| Crystal | Space group | System | Functional | Result | experimental value |
|---|---|---|---|---|---|
| AgSbTe | Pnma, #62 | - | DFT-HSE06 | net moment 0.00 μB per atom | - |
| ordered CuGaSe1.5S0.5 | C2, #5 | - | DFT-r2SCAN | energy of formation -0.60 eV per atom | - |
| α-PbO2-type SnO2 | Pbcn | - | DFT-HSE06 | calculated least direct gap 3.13 eV; calculated band gap with spin-orbit coupling 3.14 eV | SnO2 (Pbcn): band gap 3.74 eV (film, optical transmission) |
| ordered Cd0.5Zn0.5Te0.25Se0.75 | C2, #5 | - | DFT-r2SCAN | density 5.53 g/cm³; energy above competing phases 27 meV/atom; cohesive energy 2.60 eV/atom | - |
| CaAuP | P63/mmc, #194 | - | DFT-r2SCAN | energy of formation -1.01 eV per atom | - |
| Li3As | P63/mmc | - | HSE06+D3 | net moment 0.00 μB per atom | - |
| ZnF2 | Pbcn, #60 | - | DFT-HSE06 | calculated band gap 6.27 eV | ZnF2 (P42/mnm): band gap 7.0 eV |
| Sc4In2O | I4/mmm, #139 | - | DFT-r2SCAN | density 4.93 g/cm³; energy above competing phases 54 meV/atom; cohesive energy 4.65 eV/atom; states at Fermi level 0.19 per eV per atom | - |
| Mo6Fe11C5 | C2/m, #12 | (010) surface | DFT-r2SCAN | surface energy 2.62 J/m² | - |
| half-Heusler ZrPtSn | - | temperature: 300 | DFT-PBEsol | lattice thermal conductivity in its best direction at 300 K by the Boltzmann equation in PBEsol 16.88 W/(m K); mean lattice thermal conductivity with one isotope of each element at 300 K by the Boltzmann equation in PBEsol 17.70 W/(m K); share of the heat-carrying phonons' scattering that is by four-phonon collisions at 300 K by the Boltzmann equation in PBEsol 4.9 %; free path beyond which half of the heat is carried at 300 K by the Boltzmann equation in PBEsol 65.6 nm; lattice thermal conductivity along a at 300 K by the Boltzmann equation in PBEsol 16.88 W/(m K); lattice thermal conductivity along b at 300 K by the Boltzmann equation in PBEsol 16.88 W/(m K) | - |
| Ba2S3 | I41md | - | DFT-HSE06 | calculated least direct gap 2.57 eV | - |
| BaIn2Al2 | I4/mmm, #139 | (112) surface | DFT-r2SCAN | work function 3.56 eV | - |
| MnFeB2 | Amm2, #38 | - | DFT-r2SCAN | density 6.62 g/cm³; energy above competing phases -13 meV/atom; cohesive energy 5.46 eV/atom; states at Fermi level 0.35 per eV per atom | - |
| Zr2MoPd | Fm-3m, #225 | - | DFT-r2SCAN | bulk modulus 159 GPa | - |
| CuAlTeS | Cc, #9 | (110) surface | r²SCAN+rVV10 | surface energy 0.58 J/m² | - |
| Mn3Fe | Immm, #71 | - | r²SCAN, from the optical spectrum | plasma energy of the free electrons 3.02 eV | - |